Calculated properties

## Mo4RuCo (space group No. 166), at 3 GPa
DFT (LDA) results
computed band gap: 0.00 eV

## K2NiF4-type Ca2SiO4 (space group No. 139), +1% biaxial strain in the (110) plane
DFT (r2SCAN) results
remark: doubtful
hole mass (harmonic mean over directions): 1.086 m_e

## La2ScAlO6 (space group R-3), +2% biaxial strain in the (0001) plane
PET-OMat-S (machine-learned potential) results
energy relative to the unstrained cell: 10.54 meV/atom
mean in-plane stress, positive in tension: 6.689 GPa

## TiTaAg2 (space group No. 10)
DFT (PBE) results
density of states within about 0.2 eV of the Fermi level: 0.839 states/eV per atom
mean Fermi velocity: 3.828 10⁵ m/s

## PbMgSe2 (space group P3m1)
TASK results
computed smallest direct gap: 2.403 eV

## RuIrNiSi6 (space group No. 107)
SevenNet-0 (machine-learned potential) results
lowest optical phonon at the zone centre (negative if imaginary): 52.59 cm⁻¹

## NaBiS2 (space group R-3m), at 3 GPa
GW (G0W0 from PBE) results
computed band gap: 2.15 eV
measured: NaBiS2 (alloy, Fm-3m): band gap 1.4 eV (nanostructure, optical absorption)

## CaSrZr2O6 (space group P4/mmm)
DFT (PBEsol) results
computed band gap: 3.28 eV

## fcc Ru
DFT (LDA) results
volume: 13.2 Å³/atom
measured: Ru (P63/mmc): volume 13.57 Å³/atom (diffraction)

## Hf3Se5Te (space group No. 156)
PBE+D3(BJ) results
formation energy: -1.25 eV/atom

## Pb2HfSnO6 (space group No. 123)
DFT (LDA) results
remark: doubtful
hole mass (harmonic mean over directions): 0.473 m_e

## LiBaAs (space group No. 187), +2.4% biaxial strain in the (0001) plane
GW (G0W0 from PBEsol) results
computed smallest direct gap: 0.994 eV

## GaAlBN3 (space group No. 156)
PET-OMAD-S (machine-learned potential) results
remark: without LO-TO splitting
highest zone-center phonon: 1079 cm-1

## Zr2SnPtSe8, sheet
rSCAN results
ionization potential: 5.97 eV

## W2SeTe3 (space group P3m1), -2.4% biaxial strain in the (0001) plane, other dimensions held
rev-vdW-DF2 results
remark: doubtful
energy relative to the unstrained cell: 17.16 meV/atom

## BaSr2O3 (space group No. 164), -1% uniaxial strain along [0001]
SevenNet-l3i5 (machine-learned potential) results
lowest optical phonon at the zone centre (negative if imaginary): 66.70 cm⁻¹

## TiRuO3 (space group No. 161), -2% biaxial strain in the (0001) plane
DFT (r2SCAN) results
strain normal to the (0001) plane: 2.518 %

## zinc blende CdTe
DFT (PBE) results
computed smallest direct gap: 0.616 eV
measured: band gap 1.44 eV (β, 300 K)

## PbSi5 (space group C2/m)
PET-OMat-S (machine-learned potential) results
volume: 23.3 Å³/atom

## HfZr2Ni3Al3 (space group No. 38), +3% biaxial strain in the (001) plane
DFT (PBE) results
lattice constant a: 3.613 Å
lattice constant b: 12.24 Å
lattice constant c: 6.707 Å
density: 6.922 g/cm³
mean distance to the nearest neighbour: 2.577 Å
shortest distance from Hf to its first shell of neighbours: 2.737 Å

## Er5Ni2Bi (space group No. 140)
DFT (PBE) results
formation energy: -0.47 eV/atom

## SiGe (space group No. 156)
DFT (PBEsol) results
shear modulus (Hill average): 56.27 GPa
Young's modulus (Hill average): 137.2 GPa
elastic constant C11: 163.9 GPa
elastic constant C12: 47.10 GPa
elastic constant C13: 31.77 GPa

## In2GaAlSe6 (space group No. 146), +1% uniaxial strain along [0001]
DFT (r2SCAN) results
remark: doubtful: so small a gap may close between the k-points
computed band gap: 0.10 eV

## W2MoSi6 (space group No. 21), +0.8% biaxial strain in the (100) plane
DFT (PBE) results
lowest optical phonon at the zone centre (negative if imaginary): 147.6 cm⁻¹